First-principles data

At the PBEsol level, NiPtGeO6 in Cm (remark: doubtful: it includes the strain energy of another functional's geometry) shows an energy of formation of -0.94 eV per atom.

According to HSE06, CaPtGe in Imm2 has an energy of formation of -0.96 eV per atom.

At the PET-OMat-S (machine-learned potential) level, Zr₂Au₃Ag in P4mm shows a bulk modulus of 130 GPa.

According to optB88-vdW, Cu3Au-type VPt₃ has a density of states within about 0.2 eV of the Fermi level of 1.160 states/eV per atom, a mean Fermi velocity of 2.506 10⁵ m/s, a spin polarisation near the Fermi level of 71.53 % and a largest spin moment on one atom of 1.422 μB. Experimentally, VPt3 (phase not stated) has an ordered moment of 1 μB (for V, 1.7 K, atomically ordered).

According to rSCAN, Ti₃Sn in Pm-3m (uniaxial strain ε = +0.5% along [111]) (remark: doubtful) has a mean Fermi velocity of 1.882 10⁵ m/s.

According to HSE06+D3(BJ), 1T-VSe₂ in P-3m1 (+2% strain along the [0001] axis, no transverse cell relaxation) has a density of states within about 0.2 eV of the Fermi level of 0.204 states/eV per atom, a spin polarisation near the Fermi level of 76.67 %, a largest spin moment on one atom of 1.284 μB, an energy relative to the unstrained cell of 1.346 meV/atom and a uniaxial stress, positive in tension of 1.031 GPa.

At the PBEsol level, NiAs-type MgTe in P63/mmc shows a static permittivity of 18.9. In the lab, MgTe (β, wurtzite, P63mc) shows a static permittivity of 6.1.

According to r2SCAN, Nb2OsNiSn2 in I-42d has an energy of formation of -0.30 eV per atom.

At the LDA level, galena (PbS) shows a volume of 25.0 Å³ per atom. Experiment gives it a volume of 25.91 Å³/atom (150 K, diffraction).

At the PBEsol level, GaAsO₄ in F-43m shows a Poisson's ratio (Hill average) of 0.399, a longitudinal speed of sound in a polycrystal of 6.967 km/s, a transverse speed of sound in a polycrystal of 2.862 km/s and an elastic Debye temperature of 347.6 K.

According to mBEEF, K2Ca2IBr5 in Amm2 has a volume of 35.1 Å³ per atom.

According to PBEsol, beta-TeO₃ (+1.6% isotropic strain within the (10-10) plane) has an energy relative to the unstrained cell of 4.896 meV/atom and a mean in-plane stress, positive in tension of 4.130 GPa.